Comparing methods with experiment: band gap

### BaFe4As12 (Im-3)
| source | value | notes |
|---|---|---|
| r²SCAN | 0.00 eV | calculated |
| lab | 0 eV | filled skutterudite, a metal, no gap |

### PbSb2S4 (Pnma)
| source | value | notes |
|---|---|---|
| r²SCAN | 0.87 eV | calculated |
| lab | 1.38 eV | zinkenite, F5_6 orthorhombic, 77 K, photoconductivity spectra |

### TaSe3 (P21/m)
| source | value | notes |
|---|---|---|
| mBEEF | 0.00 eV | calculated |
| OFR2 | 0.00 eV | calculated |
| HSE06+D3(BJ) | 0.00 eV | calculated |
| LDA | 0.00 eV | calculated |
| rev-vdW-DF2 | 0.00 eV | calculated |
| optB86b-vdW | 0.00 eV | calculated |
| r2SCAN+rVV10 | 0.00 eV | calculated |
| r2SCAN+D4 | 0.00 eV | calculated |
| lab | 0 eV | a metal, no gap |

### Cu4Sn7S16 (R-3m)
| source | value | notes |
|---|---|---|
| r2SCAN+rVV10 | 0.65 eV | calculated |
| lab | 0.63 eV | rhombohedral, powder, 300 K, UV-Vis diffuse reflectance |

### rock-salt RbF
| source | value | notes |
|---|---|---|
| GW (G₀W₀@PBE) | 8.95 eV | calculated |
| r²SCAN | 6.37 eV | calculated |
| HSE06 | 7.64 eV | calculated |
| PBE0 | 8.30 eV | calculated |
| LDA | 5.67 eV | calculated |
| PBEsol | 5.62 eV | calculated |
| GW (G₀W₀@PBEsol) | 9.05 eV | calculated |
| PBE | 5.51 eV | calculated |
| lab | 10.3 eV | rock salt, mostly low-temperature values |
| lab | 10.4 eV | - |
| lab | 10.0 eV | cubic NaCl |
| lab | 10.35 eV | NaCl structure |

### SrNi2Ge2 (I4/mmm)
| source | value | notes |
|---|---|---|
| rSCAN | 0.00 eV | calculated |
| r²SCAN | 0.00 eV | calculated |
| HSE06 | 0.00 eV | calculated |
| PBEsol | 0.00 eV | calculated |
| PBE | 0.00 eV | calculated |
| PBEsol+DMFT | 0.00 eV | calculated |
| LDA | 0.00 eV | calculated |
| optB88-vdW | 0.00 eV | calculated |
| lab | 0 eV | ThCr2Si2 type, a metal, no gap |

### CeCu2Si2 (I4/mmm)
| source | value | notes |
|---|---|---|
| LDA | 0.00 eV | calculated |
| HISS | 0.00 eV | calculated |
| PBEsol | 0.00 eV | calculated |
| MS-PBEl | 0.00 eV | calculated |
| HSE06 | 0.00 eV | calculated |
| PBE | 0.00 eV | calculated |
| PBEsol+D3(BJ) | 0.00 eV | calculated |
| r²SCAN | 0.00 eV | calculated |
| lab | 0 eV | a metal, no gap |

### Ce2RhIn8 (P4/mmm)
| source | value | notes |
|---|---|---|
| r²SCAN | 0.00 eV | calculated |
| PBE | 0.00 eV | calculated |
| lab | 0 eV | a metal, no gap |